Computed values

We ran r2SCAN meta-GGA on Hf2SiAs3 [P-4m2] and found that its average volume per atom is 18.1 Å³/atom.
We ran r²SCAN+rVV10 on FeHfP [#62] (spin-unpolarized) and found that its average volume per atom is 13.3 Å³/atom.
We ran rev-vdW-DF2 on Pd3Te2 [Cmcm] and found that its average volume per atom is 19.8 Å³/atom.
When TiSb2 [I4/mcm] is calculated with r2SCAN meta-GGA, the average volume per atom is 21.7 Å³/atom. Measurements on it find a volume of 21.51 Å³/atom (293 K, diffraction).